Simulation summary

theta-tantalum mononitride (P-6m2), (0001)-plane biaxial strain: +0.5%
functional: PBEsol
volume: 10.7 Å³/atom
observed: unstrained TaN (P-6m2): volume 10.78 Å³/atom (diffraction)

rhombohedral ordered KTa0.5Nb0.5O3 (R3m)
functional: PET-OMat-S (machine-learned potential)
volume: 13.4 Å³/atom

GeSi4C4Sn (Imm2), +1% biaxial strain in the (001) plane
functional: MACE-MPA-0 (machine-learned potential)
volume: 13.2 Å³/atom

B2NP (P-6m2)
functional: LDA
volume: 11.9 Å³/atom

tetragonal LAO (I4/mcm), (001)-plane biaxial strain: +3%
functional: PBE
volume: 11.6 Å³/atom
observed: unstrained LaAlO3 (Pm-3m): volume 11.11 Å³/atom (diffraction)

monoclinic ordered Hf0.25Ti0.75Si (Pm), uniaxial [010] strain of +2%
functional: revPBE
volume: 15.9 Å³/atom

orthorhombic W2MoC2Si (Amm2)
functional: PET-MAD-S 1.6 (machine-learned potential)
volume: 12.1 Å³/atom

Sr2Au3Sb3O8 (R32)
functional: PBE
volume: 15.8 Å³/atom

tetragonal SrPbZrTiO6 (P4mm)
functional: PBEsol
volume: 13.2 Å³/atom

monoclinic ordered Ge0.125Si0.875 (Cm), starting from the P1 structure
functional: Tersoff (force field)
volume: 20.3 Å³/atom

cubic perovskite cesium cadmium fluoride (Pm-3m)
functional: SevenNet-0 (machine-learned potential)
volume: 19.1 Å³/atom

monoclinic AlB2N3 (C2/m), pressurized to 1 GPa
functional: rev-vdW-DF2
volume: 10.1 Å³/atom

monoclinic ordered In0.8Al0.2P0.6Sb0.4 (Cm)
functional: PBEsol
volume: 27.5 Å³/atom

hexagonal Li4CTe6O (P-62m)
functional: PBE+D3
volume: 23.0 Å³/atom

rhombohedral ordered K0.5Li0.5NbO3 (R32)
functional: PBEsol
volume: 11.9 Å³/atom

hexagonal ordered Sn1.5Ge0.5C (P6_3mc)
functional: PET-OMAD-S (machine-learned potential)
volume: 19.4 Å³/atom